Computed values

| compound | symmetry | method | remark | result | observed |
|---|---|---|---|---|---|
| rhombohedral GeSe | - | HSE06 hybrid DFT | - | calculated minimum direct band gap 0.69 eV | GeSe (orthorhombic layered, Pnma): smallest direct gap = 1.21 eV (300 K, photoreflectance) |
| C2H4B7N7 | Pm, No. 6 | HSE06 hybrid DFT | - | calculated minimum direct band gap 5.84 eV | - |
| Zn3Al2As4 | I-42m, No. 121 | HSE06 hybrid DFT | - | calculated minimum direct band gap 1.18 eV; density 4.72 g cm⁻³; E_hull (compound itself excluded from the hull) 98 meV per atom | - |
| Dy2MgTiO6 | R3m, No. 160 | HSE06 hybrid DFT | 4f levels left out | calculated minimum direct band gap 1.39 eV; calculated band-gap energy (incl. SOC) 1.06 eV | - |